Computed values

DFT (r2SCAN) run on Ni6Au3Zn2Cu (C2/m) (remark: doubtful) finished: cell volume per atom = 12.7 Å^3/atom
DFT-PBEsol run on LuSi2 (I41/amd) finished: cell volume per atom = 17.9 Å^3/atom [experimental value: LuSi2 (P6/mmm): volume = 16.31 Å³/atom (diffraction)]
hybrid DFT (HSE06) run on Nb3Co2In3 (P-62m) finished: cell volume per atom = 17.3 Å^3/atom
PET-OMAD-S (machine-learned potential) run on MoGeSi (Fdd2) finished: cell volume per atom = 14.0 Å^3/atom
DFT (r2SCAN) run on SnSiGe2 (Pmm2), -0.8% uniaxial strain along [100] finished: cell volume per atom = 24.8 Å^3/atom
PET-MAD-S 1.6 (machine-learned potential) run on MgCuAgHfTe4 (I-4) finished: cell volume per atom = 31.5 Å^3/atom
PET-OMAD-S (machine-learned potential) run on MgHg7SSe7 (P3m1) finished: cell volume per atom = 28.0 Å^3/atom
PET-OMat-S (machine-learned potential) run on Li2HgSiS2Se2 (C2) finished: cell volume per atom = 22.8 Å^3/atom
DFT (LDA) run on CaSc2SnO6 (R3) finished: cell volume per atom = 11.9 Å^3/atom
HSE12s run on NbMo6 (R-3m) finished: cell volume per atom = 15.6 Å^3/atom
hybrid DFT (HSE06) run on Au4SbPBi2 (I-4) finished: cell volume per atom = 25.2 Å^3/atom
PET-OMat-S (machine-learned potential) run on Pb3CdSnS5 (R3m) finished: cell volume per atom = 25.3 Å^3/atom
WC run on Ba3Hf3Sb2P4 (P-1) finished: cell volume per atom = 26.0 Å^3/atom
DFT (r2SCAN) run on Al5PAs4 (I-4) finished: cell volume per atom = 22.4 Å^3/atom
rVV10 run on Y2GeBr2 (R-3m) finished: cell volume per atom = 29.0 Å^3/atom
DFT-PBEsol run on MgCu2SiSe4 (Pmn21) finished: cell volume per atom = 21.6 Å^3/atom [experimental value: volume = 21.98 Å³/atom (293 K, diffraction)]
DFT (r2SCAN) run on LiCuAl2Se4 (I-4) finished: cell volume per atom = 22.2 Å^3/atom
hybrid DFT (HSE06) run on tungsten diarsenide (C2/m), (001) biaxial strain, ε = -1% finished: cell volume per atom = 16.5 Å^3/atom
SevenNet-l3i5 (machine-learned potential) run on HfV2C2 (R-3m) finished: cell volume per atom = 11.8 Å^3/atom
hybrid DFT (HSE06) run on ReCoB2 (Amm2) finished: cell volume per atom = 8.8 Å^3/atom
DFT (LDA) run on Ba4GeS5 (I4), external pressure of 2 GPa finished: cell volume per atom = 28.0 Å^3/atom
DFT-PBEsol run on YAuO2 (P63/mmc) finished: cell volume per atom = 16.2 Å^3/atom
hybrid DFT (HSE06) run on B2PAs (Pmc21) finished: cell volume per atom = 12.5 Å^3/atom
rVV10 run on SnCdSeTe (P4mm) finished: cell volume per atom = 29.5 Å^3/atom
hybrid DFT (HSE06) run on YAgAuIn (I-4m2) finished: cell volume per atom = 21.0 Å^3/atom
HISS run on La6InPb3 (Pmm2) (remark: doubtful: it relaxed to a cell whose proportions differ from the given one's by over 8%) finished: cell volume per atom = 34.6 Å^3/atom
GFN1-xTB (tight binding) run on InAl4P4As (R3m), +2% uniaxial strain along [1-100] finished: cell volume per atom = 22.6 Å^3/atom
DFT (r2SCAN) run on Sc7AlN8 (P4/mmm) finished: cell volume per atom = 11.1 Å^3/atom
optB86b-vdW run on CsIrSe2 (P-3m1) finished: cell volume per atom = 25.8 Å^3/atom
rev-vdW-DF2 run on RbCd4P2Bi (R-3m) finished: cell volume per atom = 29.0 Å^3/atom
MACE-MPA-0 (machine-learned potential) run on HfW2NbSi4 (Pm) finished: cell volume per atom = 15.2 Å^3/atom
r²SCAN+SOC run on Sr2Ag2Al (Immm) finished: cell volume per atom = 27.1 Å^3/atom